crystal	symmetry	case	theory	remark	result	observed
TaRuFeTl	F4̄3m, no. 216	-	DFT (PBEsol)	-	lowest ω_opt(Γ) (< 0 if imaginary) 129.6 cm⁻¹	-
Ni4TiSi3	Cmm2	-	MACE-MPA-0 (machine-learned potential)	-	lowest ω_opt(Γ) (< 0 if imaginary) 68.16 cm⁻¹	-
TiHfCr	Imma, no. 74	-	DFT (PBEsol)	-	lowest ω_opt(Γ) (< 0 if imaginary) -85.65 cm⁻¹	-
VCu₃	P6₃/mmc, no. 194	-	PET-OMat-S (machine-learned potential)	not the ground state	lowest ω_opt(Γ) (< 0 if imaginary) 97.08 cm⁻¹	-
CdSnSeTe	-	free-standing 2D crystal, isotropic in-plane strain of +1%	PET-OMat-S (machine-learned potential)	-	lowest ω_opt(Γ) (< 0 if imaginary) 23.45 cm⁻¹	-
HfTi2NiSi4	Pm	-	MACE-MPA-0 (machine-learned potential)	-	lowest ω_opt(Γ) (< 0 if imaginary) 102.0 cm⁻¹	-
GaAlN₂	C2/m, no. 12	-	DFT (PBEsol)	-	lowest ω_opt(Γ) (< 0 if imaginary) 166.9 cm⁻¹; average high-frequency dielectric constant 6.420; directionally averaged long-wavelength refractive index 2.534	Al0.5Ga0.5N (alloy, P63mc): electronic permittivity = 4.4 (film, in the basal plane, infrared ellipsometry)
MgSnB₄	P6/mmm, no. 191	-	PET-MAD-S 1.6 (machine-learned potential)	-	lowest ω_opt(Γ) (< 0 if imaginary) -70.54 cm⁻¹	-
alpha-NbO2	I41/a	-	MACE-MPA-0 (machine-learned potential)	-	lowest ω_opt(Γ) (< 0 if imaginary) 68.05 cm⁻¹	-
Co₂NiGe	P4/mmm, no. 123	-	MACE-MPA-0 (machine-learned potential)	doubtful: it relaxed to a cell whose proportions differ from the given one's by over 8%	lowest ω_opt(Γ) (< 0 if imaginary) 126.5 cm⁻¹	-
HfNbZrS₆	R3, no. 146	-	rVV10	-	lowest ω_opt(Γ) (< 0 if imaginary) 60.14 cm⁻¹	-
RuNi₃Cu₄	P4̄m2, no. 115	-	DFT-LDA	doubtful	lowest ω_opt(Γ) (< 0 if imaginary) 135.6 cm⁻¹	-
Ge₄S₃Te	Amm2, no. 38	-	DFT (PBEsol)	-	lowest ω_opt(Γ) (< 0 if imaginary) -88.94 cm⁻¹	-
Eu₂CuAu₃Sn₄	C222, no. 21	-	PET-OMat-S (machine-learned potential)	-	lowest ω_opt(Γ) (< 0 if imaginary) -46.58 cm⁻¹	-
AuCu₂Sn₄	C2/m, no. 12	-	PET-OMAD-S (machine-learned potential)	-	lowest ω_opt(Γ) (< 0 if imaginary) 59.03 cm⁻¹	-
Ca₂TaIr₄Si₃	P4̄m2, no. 115	-	DFT (PBEsol)	-	lowest ω_opt(Γ) (< 0 if imaginary) 57.78 cm⁻¹	-
CoNi₁₂Ga₃	P4/mmm, no. 123	-	MACE-MPA-0 (machine-learned potential)	-	lowest ω_opt(Γ) (< 0 if imaginary) 76.64 cm⁻¹	-
CuCo₅	Cmmm, no. 65	-	PET-OMat-S (machine-learned potential)	-	lowest ω_opt(Γ) (< 0 if imaginary) 160.5 cm⁻¹	-
ZrTa₂SiC₄	R3m, no. 160	-	PET-OMat-S (machine-learned potential)	-	lowest ω_opt(Γ) (< 0 if imaginary) -38.65 cm⁻¹	-
CuAl2O4	P-42m	-	MACE-MPA-0 (machine-learned potential)	-	lowest ω_opt(Γ) (< 0 if imaginary) 117.9 cm⁻¹	-
Mg₃La₂LuN₃O₃	C2/m, no. 12	-	SevenNet-0 (machine-learned potential)	-	lowest ω_opt(Γ) (< 0 if imaginary) -218.6 cm⁻¹	-
K₂AgAuSe₂	P6̄m2, no. 187	-	DFT (PBEsol)	-	lowest ω_opt(Γ) (< 0 if imaginary) 37.31 cm⁻¹	-
ZrVSb	I4/mmm, no. 139	-	PET-MAD-S 1.6 (machine-learned potential)	-	lowest ω_opt(Γ) (< 0 if imaginary) 40.23 cm⁻¹	-
SrNiPdSi	P6₃mc, no. 186	-	PET-OMat-S (machine-learned potential)	-	lowest ω_opt(Γ) (< 0 if imaginary) 40.96 cm⁻¹	-
BaMn₂In₂	I4/mmm, no. 139	-	DFT (PBEsol)	-	lowest ω_opt(Γ) (< 0 if imaginary) 11.44 cm⁻¹	-
LaNiRuSi₂	P4/nmm, no. 129	-	PET-OMat-S (machine-learned potential)	-	lowest ω_opt(Γ) (< 0 if imaginary) 81.71 cm⁻¹	-
Cs₂UO₂Cl₄	C2/m, no. 12	(001) biaxial strain, ε = +1.5%	r²SCAN+D4	-	lowest ω_opt(Γ) (< 0 if imaginary) 38.90 cm⁻¹; average high-frequency dielectric constant 2.771; directionally averaged long-wavelength refractive index 1.665	unstrained Cs2UO2Cl4 (C2/m): refractive index = 1.695 (at 589 nm, greatest principal value)
Tl₂RbAsF₆	Fm3̄m, no. 225	-	DFT (PBEsol)	-	lowest ω_opt(Γ) (< 0 if imaginary) -101.8 cm⁻¹	-
Ta₃W₂Mo₄	P3̄m1, no. 164	-	MACE-MPA-0 (machine-learned potential)	-	lowest ω_opt(Γ) (< 0 if imaginary) 113.9 cm⁻¹	-
InMnGe	P4/nmm, no. 129	-	PET-OMat-S (machine-learned potential)	-	lowest ω_opt(Γ) (< 0 if imaginary) 72.14 cm⁻¹	-
Nb₃Ni₄	I4/mmm, no. 139	-	MACE-MPA-0 (machine-learned potential)	-	lowest ω_opt(Γ) (< 0 if imaginary) 88.46 cm⁻¹	-
Hf3S	P6322	-	r2SCAN meta-GGA	-	lowest ω_opt(Γ) (< 0 if imaginary) 47.68 cm⁻¹	-